Computed values

| compound | symmetry | system | functional | remark | result | experiment |
|---|---|---|---|---|---|---|
| B1 rubidium chloride(001) slab | - | 16.4 Å thick | MS2 | - | ionization energy 6.24 eV | - |
| W2MoS3Se3 | Cm | two-dimensional crystal, layer count 1 | PBE+D3(BJ) | - | hole mass (harmonic mean over directions) 0.516 m_e | - |
| CsSb2Se4 | P-1 | neutral Sb monovacancy (5-fold site), 28-atom supercell | DFT-PBEsol | - | mean outward shift of the defect site's first shell of neighbours -0.204 Å; largest shift of a host atom 1.003 Å | - |
| ThCr2Si2-type LaPd2As2 | - | Cd-on-Pd substitution, substituted fraction x = 1/10 | optB88-vdW | - | density of states within about 0.4 eV of the Fermi level 0.405 states/eV per atom | - |
| InGaSe2 | R3m | two-dimensional crystal, layer count 1 | r²SCAN+D3(BJ) | - | mean distance to the nearest neighbour 2.555 Å; height between the outermost atoms 5.069 Å; lattice constant a 3.878 Å | - |
| D019 MoCo3(10-10) slab | P6_3/mmc | 4.4 Å thick | RPBE | - | net moment 0.60 μB/atom | - |
| InGaS3(001) slab | C2/m | 14.0 Å thick | DFT-HSE06 | - | calculated band gap 0.77 eV | bulk InGaS3 (P61): band gap = 2.73 eV (imaging spectroscopic ellipsometry) |
| schiavinatoite (BNbO4) | - | - | DFT-PBE | - | lattice constant a 6.282 Å; lattice constant c 5.499 Å; density 5.133 g/cm³; mean distance to the nearest neighbour 1.573 Å; shortest distance between two atoms 1.475 Å | a = 6.214, c = 5.476 Å (zircon type), density = 5.27 g/cm³ (zircon type, X-ray density) |
| Cu2Al3(10-10) slab | P-3m1 | 10.8 Å thick | PBE+D3(BJ) | doubtful: it includes the strain energy of another functional's geometry | surface energy 1.91 J/m2 | - |
| Cs3BiSbBr9 | P3m1 | - | HSE06@PBE | - | calculated widest gap near the Fermi level 2.963 eV; calculated gap between filled and empty levels 2.963 eV | - |
| PtCoO2 | R-3m | neutral Co monovacancy, pure-element reservoirs, 28-atom supercell | DFT-PBEsol | - | defect formation energy 2.47 eV | - |
| VF4 (vanadium(IV) fluoride) | P2_1/c | two-dimensional crystal, layer count 1 | PBE+D3(BJ) | - | largest spin moment on one atom 0.977 μB | - |
| MgCuO3 | R-3 | (0001) surface, 9.1 Å film | r²SCAN+D3(BJ) | - | net moment 0.20 μB/atom | - |
| 3R-moly disulfide | R3m | two-dimensional crystal, 2-layer stack | rSCAN | doubtful | ionization energy 5.74 eV | MoS2 (2H monolayer, P63/mmc): ionisation energy = 6.02 eV (monolayer, UPS) |
| TiMo5(100) slab | P2/m | 5.5 Å thick | WC | - | calculated band gap 0.00 eV | - |
| Ga3AlAs2P2 | P1 | - | DFT-HSE06 | - | calculated widest gap near the Fermi level 2.089 eV; calculated gap between filled and empty levels 2.089 eV | - |